Simulation summary

PdNiO2 (space group R-3m, no. 166) (-0.5% biaxial strain parallel to (0001)) was studied in r2SCAN+SOC, where its density of states within about 0.2 eV of the Fermi level equals 0.579 states/eV per atom, its mean Fermi velocity equals 3.097 10⁵ m/s, its energy relative to the unstrained cell equals 0.547 meV/atom and its mean in-plane stress, positive in tension equals -1.693 GPa.
Within Stillinger-Weber (force field), CdZn3S2Se2 (space group Pm, no. 6) is found to have a shear modulus (Hill average) of 33.61 GPa, a Young's modulus (Hill average) of 87.33 GPa, a Poisson's ratio (Hill average) of 0.299, a longitudinal speed of sound in a polycrystal of 4.899 km/s, a transverse speed of sound in a polycrystal of 2.622 km/s and an elastic Debye temperature of 308.7 K.
Within DFT (r2SCAN), AuIn3As2Te2 (space group P-4m2, no. 115) (+4.5% [110]/[001] shear strain) is found to have a mean distance to the nearest neighbour of 2.676 Å, a shortest distance from As to its first shell of neighbours of 2.653 Å and a longest distance from As to its first shell of neighbours of 2.680 Å.
Within DFT (r2SCAN), PbSnSSe (space group R3m) (at 4.5 GPa) is found to have a change in volume of -6.973 %.
Within DFT (r2SCAN), Mg2AgGaTe4 (space group I-42m, no. 121) (uniaxial ε_[001] = +4.5%, ε⊥ = 0) (remark: without LO-TO splitting) is found to have a top optical phonon of 248 cm-1.
Bi2GeS (space group I-42d, no. 122) (in the unit cell of Tl2GeS) was studied in DFT (r2SCAN), where its density of states within about 0.2 eV of the Fermi level equals 0.470 states/eV per atom.
NiAs-type CoS (space group P63/mmc) was studied in WC, where its density of states within about 0.4 eV of the Fermi level equals 0.821 states/eV per atom.
SrGeBr6 (space group Fm-3m, no. 225) was studied in hybrid DFT (HSE06), where its bulk modulus equals 19 GPa.
RhCo7 (space group Fm-3m, no. 225) (in the unit cell of RhCu7) was studied in PET-OMat-S (machine-learned potential), where its lowest optical phonon at the zone centre (negative if imaginary) equals 84.43 cm⁻¹.
Sb2ScAlO6 (space group R3m) was studied in AM05 (remark: doubtful), where its hole mass (harmonic mean over directions) equals 2.994 m_e.
Within DFT (PBEsol), SrTaIr2Al (space group I-4m2, no. 119) (in the unit cell of SrHfIr2Al) is found to have a resistivity from phonons at 300 K (in the basal plane) of 42.18 μΩ cm, a resistivity from phonons at 300 K (along c) of 51.65 μΩ cm, an electron-phonon coupling constant λ of 0.411 and an electrons' mean free path at 300 K of 4.147 nm.
Within WC, Cu5Ga (space group Cmmm, no. 65) is found to have a density of states within about 0.2 eV of the Fermi level of 0.319 states/eV per atom.
Within CHGNet 0.3.0 (machine-learned potential), TiFe2Co2Au (space group Imm2, no. 44) (-1% biaxial strain parallel to (001)) is found to have a lowest optical phonon at the zone centre (negative if imaginary) of -76.76 cm⁻¹.
RbIrS2 (space group R3m) was studied in DFT (PBEsol), where its elastic Debye temperature equals 295.5 K.
BeCd5Se2Te4 (space group P3m1, no. 156) was studied in DFT (PBEsol), where its shear modulus (Hill average) equals 15.49 GPa, its Young's modulus (Hill average) equals 41.78 GPa, its elastic constant C11 equals 64.52 GPa, its elastic constant C12 equals 35.75 GPa and its elastic constant C13 equals 32.06 GPa.
AgIn3P2Se2 (space group P-4m2) was studied in r2SCAN+D3(BJ), where its computed smallest direct gap equals 0.409 eV.
RbKSeS (space group P3m1, no. 156) was studied in DFT (r2SCAN), where its computed smallest direct gap equals 1.704 eV.
Within AM05, SrCaAu2Ga2 (space group P-3m1, no. 164) is found to have a density of states within about 0.2 eV of the Fermi level of 0.560 states/eV per atom.
As measured, YVO4 (I41/amd) has a band gap of 3.8 eV (zircon, single crystal, optical absorption and reflectance). Within HSE12, YVO4 (space group I41/amd, no. 141) is found to have a computed smallest direct gap of 4.989 eV.
CsCuClI (space group Cmcm, no. 63) was studied in DFT (r2SCAN), where its static permittivity equals 6.4.
Ag2SiSe3 (space group C2/c) (on the lattice of Ag2SiS3) was studied in HISS, where its computed smallest direct gap equals 0.950 eV.
As measured, CoC2N2S2 (C2/m) has an ordered moment of 3.02 μB (for Co, 1.5 K, neutron powder diffraction). Within optB88-vdW+U, CoC2N2S2 (space group C2/m, no. 12) is found to have a largest spin moment on one atom of 2.543 μB.
Within RS-DDH, PH2F3 (space group Cmcm) (at 2 GPa) is found to have a computed smallest direct gap of 11.43 eV.
CaZnC2N4 (space group R-3m, no. 166) (superlattice with a 1 + 1 repeat) was studied in DFT (r2SCAN), where its hole mass (harmonic mean over directions) equals 0.973 m_e.
ZrSn2S4Se2 (space group P3m1, no. 156) was studied in MACE-MPA-0+D3(BJ) (machine-learned potential), where its lowest optical phonon at the zone centre (negative if imaginary) equals 23.17 cm⁻¹.
Within DFT (PBEsol), SrCa2NAs (space group P4/mmm) (remark: doubtful: the gap is so narrow that the bands may be inverted) is found to have a hole mass (harmonic mean over directions) of 0.128 m_e.
Within WC, SrNiZnGa (space group R3m, no. 160) (in the unit cell of SrAgZnGa) is found to have a density of states within about 0.2 eV of the Fermi level of 0.604 states/eV per atom and a mean Fermi velocity of 4.639 10⁵ m/s.
AlNbO4 (space group Cmmm, no. 65) (-3% axial strain in the [100] direction) was studied in SCAN, where its volume equals 10.0 Å³/atom.
Within AM05, TaV2W3C3 (space group P3m1, no. 156) (in the unit cell of TaNb2W3C3) is found to have a computed band gap of 0.00 eV.
SrAg2Se2 (space group I4/mmm, no. 139) was studied in DFT (PBEsol), where its shear modulus (Hill average) equals 19.67 GPa, its Young's modulus (Hill average) equals 53.28 GPa, its energy relative to the P-3m1 structure equals 51.04 meV/atom, its Poisson's ratio (Hill average) equals 0.354 and its longitudinal speed of sound in a polycrystal equals 3.585 km/s.
Within DFT (PBEsol), Ra3BaO4 (space group Cmmm) (remark: without LO-TO splitting) is found to have a top optical phonon of 373 cm-1.
Within DFT-LDA, Zn3In2O6 (space group R3m, no. 160) (+3% biaxial strain parallel to (0001)) is found to have an energy relative to the unstrained cell of 19.13 meV/atom and a mean in-plane stress, positive in tension of 7.689 GPa.